First-principles data

We ran rVV10 on HfPtTe4 (space group No. 10) and found that its formation energy is -0.45 eV per atom.
Experimentally, unstrained BiTeCl (polar hexagonal layered, P63mc) has a band gap of 0.7 eV (optical spectroscopy). When BiTeCl (space group P63mc) (+1.5% uniaxial strain along [0001]) is calculated with HSEsol, the calculated band gap is 1.78 eV.
When InGaTe3 (space group No. 12) is calculated with DFT (PBEsol), the volume is 30.6 Å³ per atom.
When MgHfTi2 (space group No. 25) (pressure: 8 GPa) is calculated with DFT (PBEsol), the calculated band gap is 0.00 eV.
When zinc-blende ZnS (space group No. 216) ((111) biaxial strain, ε = -1%) is calculated with DFT (PBEsol), the energy relative to the unstrained cell is 2.141 meV/atom.
When Zn5HgTe6 (space group No. 156) is calculated with DFT (PBE), the hole mass (harmonic mean over directions) is 0.172 m_e.
We ran PET-OMat-S (machine-learned potential) on Ba2Hf2As3Br3 (space group No. 187) and found that its elastic constant C11 is 44.10 GPa, its elastic constant C12 is 38.41 GPa, its elastic constant C13 is 16.68 GPa, its elastic constant C33 is 46.25 GPa and its elastic constant C44 is -5.41 GPa.
In experiments on BN (hexagonal (h-BN), P63/mmc), the smallest direct gap is 6.45 eV (film, doped, 300 K, photocurrent excitation spectroscopy). When h-boron nitride (space group No. 194) (pressure: 1.5 GPa) is calculated with GW (G0W0 from PBEsol), the calculated smallest direct gap is 4.919 eV.
We ran MACE-MPA-0 (machine-learned potential) on WZrS4 (space group No. 17) and found that its energy relative to the I-4 order is -6.335 meV/atom.
When Ag2CoAl (space group No. 123) (pressure: 6 GPa) is calculated with rev-vdW-DF2, the calculated band gap is 0.00 eV.
We ran DFT (PBEsol) on BaSrW2O8 (space group No. 82) ((001) in-plane biaxial strain of +2.25%, no out-of-plane cell relaxation) and found that its energy relative to the unstrained cell is 6.302 meV/atom and its mean in-plane stress, positive in tension is 3.276 GPa.
When B2AsPO8 (space group No. 82) is calculated with MACE-MPA-0 (machine-learned potential) (remark: without LO-TO splitting), the highest zone-center phonon is 1107 cm⁻¹.
When a sheet of ZrSnS2Se2 is calculated with r2SCAN meta-GGA, the lattice constant a is 3.743 Å, the lattice constant b is 6.571 Å, the mean distance to the nearest neighbour is 2.602 Å and the height between the outermost atoms is 3.197 Å.
When AlLuO3 (space group No. 156) is calculated with MACE-MPA-0 (machine-learned potential), the volume is 12.4 Å³ per atom.
When ZrGeSiO6 (space group No. 3) is calculated with r2SCAN+rVV10 (remark: doubtful: it includes the strain energy of another functional's geometry), the formation energy is -2.74 eV per atom.
Experimentally, Ba0.5Sr0.5TiO3 (alloy, Pm-3m) has an electronic permittivity of 5.48 (298 K, square of refractive index, film deposited at 50% OMR, refractive index squared) and a refractive index of 1.97 (film, at 800 nm). When BST 50/50 (BaSrTi2O6) (space group No. 44) is calculated with DFT (PBEsol), the lowest optical phonon at the zone centre (negative if imaginary) is -43.08 cm⁻¹, the mean electronic relative permittivity is 6.226 and the long-wavelength refractive index (mean over directions) is 2.495.
We ran DFT (PBE) on FeSi-type ruthenium monosilicide (space group No. 198) and found that its shear modulus (Hill average) is 100.6 GPa, its Young's modulus (Hill average) is 259.8 GPa, its elastic constant C11 is 293.6 GPa, its elastic constant C12 is 164.5 GPa and its elastic constant C44 is 135.4 GPa.
We ran PET-OMAD-S (machine-learned potential) on Cu2PdSn (space group No. 11) ((001) in-plane biaxial strain of +1%, no out-of-plane cell relaxation) and found that its energy relative to the unstrained cell is 2.505 meV/atom and its mean in-plane stress, positive in tension is 2.677 GPa.
When Ge2BiSb3Te8 (space group No. 8) is calculated with GLLB-SC, the calculated smallest direct gap is 0.414 eV.
When Fe6CoPdNi2 (space group No. 99) (-1.5% axial strain in the [100] direction) is calculated with PET-OMat-S (machine-learned potential), the volume is 11.9 Å³ per atom.
When InGa3Al2N6 (space group No. 8) ((001) biaxial strain, ε = +1%) is calculated with DFT (PBE), the longest distance from Ga to its first shell of neighbours is 2.034 Å and the strain normal to the (001) plane is -0.746 %.
As measured, unstrained Cu2O (Pn-3m) has a band gap of 2.0 eV (bulk). When dicopper oxide (Cu2O) (space group No. 224) ((001) biaxial strain, ε = -0.75%) is calculated with PBE0, the calculated smallest direct gap is 2.858 eV.
We ran PET-MAD-S 1.6 (machine-learned potential) on CsPbBr2I (space group Pmmm) and found that its volume is 44.7 Å³ per atom.
We ran GFN1-xTB (tight binding) on a sheet of tungsten disulphide (WS2) (+2.4% in-plane biaxial strain) and found that its energy relative to the unstrained cell is 14.25 meV/atom and its mean in-plane stress, positive in tension is 3.058 N/m.
We ran HSE06@PBE on InZnSiN3 (space group No. 9) ((001) biaxial strain, ε = +2.4%) and found that its calculated band gap is 2.67 eV.
When CSi5 (space group P-6m2) is calculated with r2SCAN meta-GGA, the density is 2.530 g/cm³, the mean distance to the nearest neighbour is 2.130 Å, the lattice constant a is 3.576 Å, the lattice constant c is 18.07 Å and the mean distance from the C site to its 4 nearest neighbours is 2.086 Å.
When dhcp copper (+0.5% axial strain in the [11-20] direction) is calculated with DFT (PBE), the density of states at the Fermi level is 0.296 states/eV per atom and the mean Fermi velocity is 9.938 10⁵ m/s.
When Ga2PSb (space group No. 160) is calculated with DFT (PBEsol) (remark: doubtful), the density of states within about 0.2 eV of the Fermi level is 0.039 states/eV per atom.
Experiment gives unstrained Si3N4 (P63/m) a volume of 10.42 Å³/atom (diffraction). When beta-Si3N4 (space group P63/m) (+1.5% biaxial strain in the (11-20) plane) is calculated with PBE+D3(BJ), the volume is 10.7 Å³ per atom.
We ran rSCAN on HfZrSnSe6 (space group No. 156) (remark: doubtful: it includes the strain energy of another functional's geometry) and found that its formation energy is -1.18 eV per atom.
We ran DFT (PBE) on Mn4Te3Se (space group Pm-3m) (on the lattice of Ca4Te3Se) and found that its density of states within about 0.2 eV of the Fermi level is 0.165 states/eV per atom, its spin polarisation near the Fermi level is 77.42 % and its largest spin moment on one atom is 4.454 μB.
We ran DFT-LDA on a sheet of TaWTe4 (remark: doubtful: it includes the strain energy of another functional's geometry) and found that its formation energy is -0.13 eV per atom.